First-principles data

According to r2SCAN, Ba2Ta2O7 in Cmcm has a calculated lowest direct bandgap including spin-orbit interaction of 3.38 eV.

According to r2SCAN+rVV10, MoS<sub>2</sub>Se<sub>2</sub>W in P-3m1 has a calculated lowest direct bandgap including spin-orbit interaction of 1.06 eV. Measurements on MoS2Se2W (alloy, P63/mmc) find an optical gap of 1.74 eV (nanostructure, UV-Vis absorbance).

At the r2SCAN level, BiScO<sub>4</sub> (bismuth scandium oxide) in P2/c shows a calculated lowest direct bandgap including spin-orbit interaction of 1.65 eV.

At the r2SCAN level, O<sub>6</sub>Si<sub>2</sub>Sn in C2/c shows a calculated lowest direct bandgap including spin-orbit interaction of 4.18 eV.

At the r2SCAN level, O<sub>6</sub>SnSrTe in P312 shows a calculated lowest direct bandgap including spin-orbit interaction of 3.64 eV.

According to r2SCAN+rVV10, thorium nitride iodide (ThNI) in P4/nmm has a calculated lowest direct bandgap including spin-orbit interaction of 2.80 eV.

At the r2SCAN+rVV10 level, BaMgTe2 in Pnma shows a calculated lowest direct bandgap including spin-orbit interaction of 1.47 eV.

According to r2SCAN, BiO<sub>6</sub>ScTe in P-31c has a calculated lowest direct bandgap including spin-orbit interaction of 2.34 eV.

According to r2SCAN+rVV10, Mo<sub>2</sub>S<sub>4</sub>Se<sub>2</sub>W in P3m1 has a calculated lowest direct bandgap including spin-orbit interaction of 0.49 eV.

According to r2SCAN+rVV10, P<sub>2</sub>Se<sub>6</sub>Sn in R3 has a calculated lowest direct bandgap including spin-orbit interaction of 1.05 eV.

At the r2SCAN+rVV10 level, tetragonal Cl<sub>5</sub>CsPb<sub>2</sub> shows a calculated lowest direct bandgap including spin-orbit interaction of 3.65 eV.

At the r2SCAN level, NaHgPO4 in Cmcm shows a calculated lowest direct bandgap including spin-orbit interaction of 2.40 eV.

According to r2SCAN, As<sub>2</sub>O<sub>6</sub>Tl in P-31m has a calculated lowest direct bandgap including spin-orbit interaction of 1.88 eV.

According to r2SCAN, Li2PbO3 in C2/c has a calculated lowest direct bandgap including spin-orbit interaction of 1.69 eV.

At the r2SCAN level, Hf<sub>3</sub>SnO<sub>8</sub> (hafnium tin oxide) in P2 shows a calculated lowest direct bandgap including spin-orbit interaction of 4.52 eV.

At the r2SCAN level, IrPSe in Pca2<sub>1</sub> shows a calculated lowest direct bandgap including spin-orbit interaction of 2.15 eV.

At the r2SCAN+rVV10 level, Ba2Cu2ThSe5 in C2/m shows a calculated lowest direct bandgap including spin-orbit interaction of 0.99 eV.

At the r2SCAN+rVV10 level, SbSeI in Pnma shows a calculated lowest direct bandgap including spin-orbit interaction of 1.51 eV.

At the r2SCAN level, ordered Ta<sub>1.8</sub>Nb<sub>0.2</sub>O<sub>5</sub> in I-4 shows a calculated lowest direct bandgap including spin-orbit interaction of 3.40 eV.